{"compound": "Al2CoRu", "space_group": "#225", "method": "PET-OMat-S (machine-learned potential)", "incompressibility [GPa]": 185}
{"compound": "V3NbO8", "space_group": "#47", "method": "GGA-PBEsol", "heat of formation [eV per atom]": -2.49}
{"compound": "ordered Sr0.5Ca0.5HfO3", "space_group": "#121", "method": "r²SCAN", "remark": "doubtful", "orientationally averaged effective hole mass (harmonic average) [m_e]": 0.925}
{"compound": "AlYN2", "space_group": "#123", "method": "PET-MAD-S 1.6+D3(BJ) (machine-learned potential)", "isotropic shear modulus μ (Hill approximation) [GPa]": 144.3, "E_Hill [GPa]": 342.2, "elastic modulus C11 [GPa]": 378.7, "elastic modulus C12 [GPa]": 74.48, "elastic modulus C13 [GPa]": 88.16, "elastic modulus C33 [GPa]": 374.1}
{"compound": "GeHf2N4", "space_group": "P21/m", "method": "GLLB-SC", "calculated band gap [eV]": 2.95}
{"compound": "Ga3Sb2As", "space_group": "#156", "system": "biaxial ε_∥ = +0.75%, (0001) plane", "method": "GGA-PBEsol", "DOS within ~0.2 eV of E_F [states/eV per atom]": 0.034, "strain energy [meV per atom]": 1.037, "mean in-plane stress (negative in compression) [GPa]": 0.910}
{"compound": "CrTiZrC", "space_group": "#187", "method": "GGA-PBEsol", "DOS within ~0.2 eV of E_F [states/eV per atom]": 0.665, "spin polarization near the Fermi level [%]": 20.81, "largest single-site spin moment (m_max) [μ_B]": 2.386}
{"compound": "PtCu4Co3", "space_group": "#156", "system": "+2.4% biaxial strain in (0001), no Poisson relaxation", "method": "GGA-PBEsol", "total magnetic moment per atom [Bohr magnetons per atom]": 0.62}
{"compound": "ordered InP0.5As0.5", "space_group": "#160", "method": "GFN1-xTB (tight binding)", "V/N [Å3/atom]": 27.3}
{"compound": "Na3Li3Sb2", "space_group": "P3m1", "method": "GGA-PBE", "elastic modulus C13 [GPa]": 4.30, "elastic modulus C33 [GPa]": 54.77, "elastic modulus C44 [GPa]": 8.15}
{"compound": "GaInO3", "space_group": "C2/m", "method": "GGA-PBEsol", "crystal density [g/cc]": 6.716, "mean nearest-neighbor separation [angstrom]": 1.970, "unit-cell parameter a [angstrom]": 11.21, "unit cell dimension b [angstrom]": 3.143, "lattice constant c [angstrom]": 6.731, "conventional-cell β [degrees]": 104.3}
{"compound": "hydrophilite (CaCl2)", "system": "biaxial ε_∥ = +1.2%, (010) plane", "method": "GGA-PBE", "remark": "doubtful: the cell may not be fully relaxed", "V/N [Å3/atom]": 29.3, "measured": "unstrained CaCl2 (Pnnm): volume 28.09 Å³/atom (diffraction)"}